When monoclinic ordered Mg₀.₁₂₅Cd₀.₈₇₅Se₀.₃₇₅Te₀.₆₂₅ (#8) (uniaxial [010] strain of -0.5%) is calculated with GGA-PBE, the calculated band gap is 0.57 eV.
We ran GGA-PBEsol on zinc-blende GaAs (F-43m) (-1% biaxial strain in the (001) plane) and found that its volume is 22.9 Å³/atom. Experiment gives unstrained GaAs (F-43m) a volume of 22.59 Å³/atom (diffraction).
We ran SevenNet-l3i5 (machine-learned potential) on trigonal ordered Ti₁.₅Hf₁.₅C₂Si (#156) (remark: without LO-TO splitting) and found that its top optical phonon is 635 cm-1.
When PbSiCSn (Pmn21) is calculated with MACE-MPA-0 (machine-learned potential), the energy of formation is 0.20 eV/atom.
When tetragonal ordered PbS₀.₂₅Se₀.₇₅ (#139) is calculated with GGA-PBE (remark: doubtful: it includes the strain energy of another functional's geometry), the energy of formation is -0.55 eV/atom.
When orthorhombic ordered Cd₀.₇₅Zn₀.₂₅Te₀.₅Se₀.₅ (#35) (+0.5% (010) biaxial strain) is calculated with GGA-PBEsol, the hole mass (harmonic mean over directions) is 0.106 m_e.
We ran revPBE on β-Ni3Sb (Fm-3m) and found that its calculated band gap is 0.00 eV.
When orthorhombic ZnBe₃O₄ (#38) is calculated with SevenNet-0 (machine-learned potential), the shear modulus (Hill average) is 78.96 GPa and the Young's modulus (Hill average) is 204.6 GPa.
When Ta2VC3 (P-3m1) is calculated with GGA-PBEsol, the lattice constant a is 3.088 Å, the lattice constant c is 7.464 Å, the density is 12.09 g/cm³ and the mean distance to the nearest neighbour is 2.159 Å.
We ran GGA-PBE on orthorhombic Nb₂CN (#47) and found that its lattice constant a is 3.139 Å, its lattice constant b is 6.311 Å, its lattice constant c is 8.925 Å, its density is 7.957 g/cm³, its mean distance to the nearest neighbour is 2.206 Å and its shortest distance from C to its first shell of neighbours is 2.181 Å.
When a 2D sheet of As₄P₃Br₃ (+2.4% uniaxial strain along the shortest lattice vector, other dimensions fixed) is calculated with GGA-PBE, the mean distance to the nearest neighbour is 2.509 Å, the height between the outermost atoms is 4.238 Å, the shortest distance from Br to its first shell of neighbours is 2.673 Å and the longest distance from Br to its first shell of neighbours is 2.838 Å.
We ran GGA-PBE on Cr2CN (R-3m) (no spin) and found that its density of states within about 0.4 eV of the Fermi level is 1.310 states/eV per atom and its energy relative to the ferromagnetic start is 148.5 meV per Cr atom.
When trigonal Zr₂VN₃ (#164) is calculated with PET-OMAD-S (machine-learned potential), the energy of formation is -1.64 eV/atom.
When orthorhombic Cu₈NiPt₃ (#47) (under uniaxial strain of +1.5% in the [100] direction, other dimensions fixed) is calculated with EAM (force field), the energy relative to the unstrained cell is 1.619 meV/atom and the uniaxial stress, positive in tension is 2.857 GPa.
We ran GGA-PBE on Cu2GaAlO4 (P2/m) (at 7.5 GPa) and found that its volume is 10.4 Å³/atom.
When monoclinic nickel(II) iodide (#12) (uniaxial [100] strain of -1.6%) is calculated with rVV10, the largest spin moment on one atom is 1.249 μB, the energy relative to the unstrained cell is 1.474 meV/atom and the uniaxial stress, positive in tension is -1.005 GPa. In the lab, unstrained NiI2 (C2/m) shows an ordered moment of 1.6 μB (for Ni, 4.2 K).